{"compound": "Ca2Pd3Sb2", "space_group": "C2/m", "system": "(100) surface, 5.0 Å film", "method": "optB88-vdW", "remark": "doubtful", "N(E) within ~0.2 eV of EF [states/eV per atom]": 0.677}
{"compound": "Nb3Si5C8", "space_group": "P3m1", "method": "HSE06", "remark": "doubtful: it includes the strain energy of another functional's geometry", "ΔEf [eV atom⁻¹]": 0.03}
{"compound": "monoclinic Nb3TaSe3S3", "space_group": "Pm", "method": "LAK", "N(E) within ~0.4 eV of EF [states/eV per atom]": 0.417}
{"compound": "monoclinic NbTi3Zr2N6", "space_group": "Pm", "system": "neutral Zr-site vacancy (V_Zr) (site 2 of 2), 24-atom supercell", "method": "HSE06", "N(E) within ~0.4 eV of EF [states/eV per atom]": 0.270}
{"compound": "Cd2Hg2SSe3", "space_group": "P3m1", "system": "(11-20) surface, 4.3 Å film", "method": "HISS", "calculated band gap [eV]": 2.92}
{"compound": "(110) tetragonal TaAs2 surface", "space_group": "I4/mmm", "system": "t_film = 9.6 Å", "method": "PBEsol", "N(E) within ~0.2 eV of EF [states/eV per atom]": 0.338}
{"compound": "VAu3", "space_group": "P4/nmm", "system": "(101) surface, 9.1 Å film", "method": "PBEsol", "surface energy γ [J/m2]": 1.42}
{"compound": "Ba2SrCa", "space_group": "P4mm", "system": "(110) surface, 16.9 Å film", "method": "WC", "N(E) within ~0.2 eV of EF [states/eV per atom]": 1.041}
{"compound": "rhombohedral AlIn3Sc4N8", "space_group": "R3m", "system": "neutral In-site vacancy (V_In) (site 1 of 3), 48-atom supercell", "method": "DD-r2SCANH", "remark": "doubtful: the moment doesn't fit the electron count, so bands are partly filled on this k-mesh", "calculated largest Eg near the Fermi energy [eV]": 1.034, "calculated occupied-unoccupied gap [eV]": 0.000, "net spin magnetic moment per cell [Bohr magnetons]": 0.780, "maximum local spin moment [Bohr magnetons]": 0.370}
{"compound": "orthorhombic Ag2ClF2", "space_group": "Fddd", "method": "PBEsol", "volume [Å³/atom]": 16.5}
{"compound": "BaAl2S4", "space_group": "P4/nbm", "method": "HISS+SOC", "calculated band gap [eV]": 5.40, "observed": "BaAl2S4 (cubic, Pa-3): band gap 4.1 eV"}
{"compound": "B-V2O5", "space_group": "C2/c", "system": "Pb substituting for V, 1 in 8", "method": "r2SCAN+SOC", "substitution energy [eV]": 7.90}
{"compound": "scheelite-type YAsO4", "space_group": "I41/a", "method": "HSE06", "average electron effective mass [m0]": 0.47}
{"compound": "(100) orthorhombic HgBeS2 surface", "space_group": "Pna21", "system": "t_film = 6.4 Å", "method": "HSE06", "surface energy γ [J/m2]": 0.28}
{"compound": "CaLa3Te4", "space_group": "Cmmm", "system": "neutral Te vacancy (next to 2 Ca and 4 La), 32-atom cell, from the pure elements", "method": "LDA", "formation energy [eV]": 4.17}
{"compound": "tetragonal Ti5Se4", "space_group": "I4/m", "system": "I at the Se position (I_Se), on 1 of 12 sublattice sites", "method": "AM05", "N(E) within ~0.4 eV of EF [states/eV per atom]": 0.763}
{"compound": "(100) tetragonal AgLaOSe surface", "space_group": "P4/nmm", "system": "t_film = 8.2 Å", "method": "HISS", "calculated minimum vertical band gap [eV]": 2.109}
{"compound": "(100) tetragonal In2ZnLaMg surface", "space_group": "I-4m2", "system": "t_film = 6.7 Å", "method": "HSE06", "remark": "doubtful: it includes the strain energy of another functional's geometry", "surface energy γ [J/m2]": 1.01}
{"compound": "cubic Cu3V4YO12", "space_group": "Im-3", "system": "neutral Cu-site vacancy (v_Cu), 40-atom supercell", "method": "PBEsol", "N(E) within ~0.4 eV of EF [states/eV per atom]": 0.364, "spin polarization around the Fermi energy [%]": 12.85, "net spin magnetic moment per cell [Bohr magnetons]": 1.006, "maximum local spin moment [Bohr magnetons]": 0.175}
{"compound": "cubic In2Sr6NF", "space_group": "Fm-3m", "method": "HSE06", "remark": "doubtful", "N(E) within ~0.4 eV of EF [states/eV per atom]": 0.522}
{"compound": "tetragonal Ru8Cu2Ni3CoPt2", "space_group": "I4mm", "method": "r²SCAN", "remark": "doubtful", "volume [Å³/atom]": 12.9}
{"compound": "triclinic SnZr2Hf2S10", "space_group": "P-1", "system": "neutral Sn-on-Zr antisite (Sn_Zr), pure-element reservoirs, 30-atom supercell", "method": "HSE06+D3(BJ)", "remark": "doubtful: it includes the strain energy of another functional's geometry", "formation energy [eV]": 3.92}
{"compound": "tetragonal SnAl2Te", "space_group": "I-42d", "method": "PBEsol", "calculated largest Eg near the Fermi energy [eV]": 1.051, "calculated occupied-unoccupied gap [eV]": 1.051}
{"compound": "(100) tetragonal PdNbTa surface", "space_group": "P4/nmm", "system": "t_film = 6.5 Å", "method": "r2SCAN+SOC", "vacuum work function [eV]": 3.87}
{"compound": "(110) tetragonal InRh4Mg5 surface", "space_group": "P4/mmm", "system": "t_film = 6.6 Å", "method": "HISS", "vacuum work function [eV]": 4.29}
{"compound": "monoclinic Ni3TiSi8", "space_group": "C2/m", "system": "As at the Si position (As_Si) (site 2 of 4), on 1 of 24 sublattice sites", "method": "PBEsol", "N(E) within ~0.4 eV of EF [states/eV per atom]": 0.394}
{"compound": "hexagonal Hf3N", "space_group": "P6322", "system": "Zr at the Hf position (Zr_Hf), on 1 of 18 sublattice sites", "method": "PBEsol", "N(E) within ~0.4 eV of EF [states/eV per atom]": 0.558}
{"compound": "hexagonal PdCo3", "space_group": "P-6m2", "method": "optPBE-vdW", "calculated band gap [eV]": 0.00}
{"compound": "NaCl-type HgTe", "method": "r²SCAN", "volume [Å³/atom]": 28.2, "observed": "HgTe (F-43m): volume 33.70 Å³/atom (diffraction)"}
{"compound": "(001) orthorhombic CsBr3 surface", "space_group": "Pnma", "system": "t_film = 14.3 Å", "method": "HSE06", "calculated minimum vertical band gap [eV]": 3.557}
{"compound": "(110) tetragonal Sn3InSe4 surface", "space_group": "P4/mmm", "system": "t_film = 14.8 Å", "method": "HSE06", "remark": "doubtful: it includes the strain energy of another functional's geometry", "surface energy γ [J/m2]": 0.17}
{"compound": "orthorhombic Cd4SSe2Te", "space_group": "Pma2", "system": "neutral Te-on-Se antisite (Te_Se) (site 2 of 2), pure-element reservoirs, 32-atom supercell", "method": "PBEsol", "formation energy [eV]": 0.44}